DFT results

Compound	Space group	Case	Functional	Result	experimental value
SiC2N4	Pn-3m, cubic	aluminum-on-carbon substitution, 1 in 8	PBE	length of lattice vector a 6.704 Å; mean dopant–neighbour distance over the 2 closest atoms 1.682 Å; per-atom volume change ΔV/V0 0.809 %	-
NbP	I41md	Hf substituting for Nb, 1 in 18	LDA	length of lattice vector a 3.303 Å; c 11.28 Å; mean dopant–neighbour distance over the 6 closest atoms 2.548 Å; per-atom volume change ΔV/V0 0.701 %	-
MoP	P-6m2	-	PBEsol	length of lattice vector a 3.206 Å; c 3.170 Å; crystal density 7.470 g cm⁻³; mean NN distance 2.437 Å; minimum atomic pair distance r_min 2.437 Å	a = 3.23, c = 3.207 Å (WC type, hexagonal), density 7.34 g/cm³ (hexagonal, 298 K)
1T''-niobium ditelluride	-	-	PBEsol	length of lattice vector a 14.53 Å; lattice parameter b 3.602 Å; c 9.287 Å	a = 19.39, b = 3.642, c = 9.375 Å (distorted 1T (1T') monoclinic, 300 K, X-ray diffraction, on the paper's own axes)
zinc-blende copper(I) bromide	-	-	r²SCAN	length of lattice vector a 5.656 Å; crystal density 5.265 g cm⁻³; mean NN distance 2.449 Å; minimum atomic pair distance r_min 2.449 Å	a = 5.691 Å (zincblende), density 5.05 g/cm³
barium orthostannate (Ba2SnO4)	Pbam, orthorhombic	indium-on-tin substitution, 1 in 4	r²SCAN	length of lattice vector a 6.437 Å; lattice parameter b 10.56 Å; c 3.505 Å; mean dopant–neighbour distance over the 6 closest atoms 2.262 Å; per-atom volume change ΔV/V0 0.833 %	-
GeSi3H	-	2D slab	PBEsol	length of lattice vector a 3.869 Å; lattice parameter b 6.685 Å; thickness between the outermost atoms 13.49 Å	-
copper(I) sulfide (Cu2S)	I41/amd, tetragonal	chlorine-on-sulfur substitution, under +0.75% of biaxial strain in the (001) plane, 1 in 8	PBEsol	length of lattice vector a 6.906 Å; c 3.747 Å; mean dopant–neighbour distance over the 4 closest atoms 2.342 Å; per-atom volume change ΔV/V0 0.639 %	-
diamond-cubic germanium	-	substitutional phosphorus atom, 1 in 54	PBE	length of lattice vector a 5.768 Å; mean dopant–neighbour distance over the 4 closest atoms 2.472 Å; per-atom volume change ΔV/V0 0.211 %	-
La3Pd3As4	I-43d, cubic	zinc-on-palladium substitution, 8.33% Zn	r²SCAN	length of lattice vector a 9.642 Å; mean dopant–neighbour distance over the 8 closest atoms 2.804 Å; per-atom volume change ΔV/V0 0.092 %	-
CoNiB	Fmmm	-	r²SCAN	length of lattice vector a 4.189 Å; lattice parameter b 6.938 Å; c 7.093 Å; crystal density 8.278 g cm⁻³; mean NN distance 2.113 Å; average distance d_avg from Co to the 15 nearest atoms 2.452 Å	-
CaC2-II	C2/c	N substituting for C, 6.25% N	r²SCAN	length of lattice vector a 6.615 Å; lattice parameter b 4.164 Å; c 7.166 Å; mean shortest interatomic distance from the doping site 1.188 Å; per-atom volume change ΔV/V0 -1.982 %	-